First-principles data

Crystal; Space group; Case; Theory; Calculated Eg^dir [eV]; experimental value
ZnGeO3; C2/m, #12; lattice fixed to that of ZnSnO3; PBE+U; 0.672; -
BSb; -; sheet, +1% biaxial strain in its plane; r2SCAN; 0.475; -
Tl3TaSe4; I-43m; -; GW (G0W0 from PBE); 2.750; -
KTaO3; Pm-3m, #221; +2.4% isotropic strain within the (111) plane; PBE0; 4.599; unstrained KTaO3 (Pm-3m): smallest direct gap = 4.15 eV (295 K, spectroscopic ellipsometry)
HgBr2; P42/nmc, #137; -3% (001) biaxial strain, out-of-plane dimension fixed; HSE06@PBE; 2.324; unstrained HgBr2 (Cmc21): band gap = 3.6 eV
Na3LiS4; P3m1; -2% biaxial strain in the (0001) plane; PBEsol+D3(BJ); 1.001; -
Cu2InAlS4; I-4, #82; lattice fixed to that of Cu2InAlSe4; r2SCAN; 0.557; -
W3MoTe8; P-6m2; +3% biaxial strain in the (0001) plane; vdW-DF-cx; 0.670; -
Sr2HfSnO6; P4/m, #83; -1% isotropic strain within the (001) plane; HSE06@PBE; 5.960; -
PtAs2; Pa-3, #205; -; LDA; 1.050; -
YSc2Al3N6; C2/m, #12; -; PBE; 0.727; -
Cs2PbCdBr6; Pmm2, #25; +1.2% uniaxial deformation along [010]; r2SCAN+rVV10; 2.316; -
Na2TaNO6; R32, #155; -; mBJ; 4.433; -
Zn2SO4; P2/c; +1.5% biaxial strain in the (001) plane, other dimensions held; LDA; 3.080; -
MoTe2; -; 2D form; revPBE; 1.221; -
ZnHfO3; R3c, #161; -; HSE06@PBE; 5.399; -
Cu2InGaO4; P-3m1, #164; +0.5% uniaxial deformation along [0001]; SCAN; 1.427; -
InGaAl2O6; Cm, #8; -1.5% isotropic strain within the (100) plane; PBE; 2.726; -
GeSi3O8; P-4m2, #115; -; HSE06@PBE; 6.781; -
KCuH2O2; C2; at 5 GPa; HSE06; 4.736; -
MgPbO3; R3c, #161; -; GW (G0W0 from PBE); 1.840; -
Sn3ZnO4; Pmm2, #25; +1% isotropic strain within the (001) plane; PBE+D3; 1.830; -
Sn3GeO8; Immm, #71; +0.75% uniaxial deformation along [010]; PBE+D3(BJ); 0.609; -
WSTe; Pm, #6; -; rev-vdW-DF2; 0.756; -
Cd3InScO6; R3m; -; r2SCAN; 0.981; -
ZrC; F-43m, #216; lattice fixed to that of SnC; PBEsol; 0.479; -
ScInN2; P4/mmm, #123; -; GW (G0W0 from PBE); 1.179; -
LiAlW2O8; P2; -1.5% biaxial strain in the (100) plane; HSE06@PBE; 5.005; -
Ge3N4; I-43d, #220; +1.5% (111) biaxial strain, out-of-plane dimension fixed; PW91; 1.516; -
zincblende SiC; -; -1% isotropic strain within the (111) plane; GFN1-xTB (tight binding); 3.798; unstrained SiC (3C, F-43m): smallest direct gap = 6.0 eV (298 K)
SnHfO3; Pm-3m, #221; pressurized to 3 GPa; GLLB-SC; 3.454; -
SrPbZrTiO6; F-43m, #216; -; SCAN; 2.857; -